DFT results

Formula  Symmetry  System  Theory  Average volume per atom [A^3/atom]  observed
monoclinic Ta2NbSe6H3  Cm, No. 8  -  HSE06+D3  16.8  -
HfV2Al4  I4/mmm  -  DFT (PBEsol)  15.4  -
monoclinic Li2Ba2ZrSe5  C2/m, No. 12  -  DFT (r2SCAN)  26.6  -
cubic Ni2AuAg  Fm-3m, No. 225  -  LAK  15.0  -
monoclinic Ca2Zn3Al  Cm, No. 8  -  DFT (r2SCAN)  21.1  -
tetragonal Al4SnSiSe2  I-4, No. 82  -  DFT (PBEsol)  24.9  -
tetragonal Rb2CrF5  P4/mmm, No. 123  (001) plane strained biaxially by +3%  HSE03  20.5  unstrained Rb2CrF5 (Pnma): volume 16.11 Å³/atom (diffraction)
CdHg2Zn2S5  R3m  -  SevenNet-0 (machine-learned potential)  24.1  -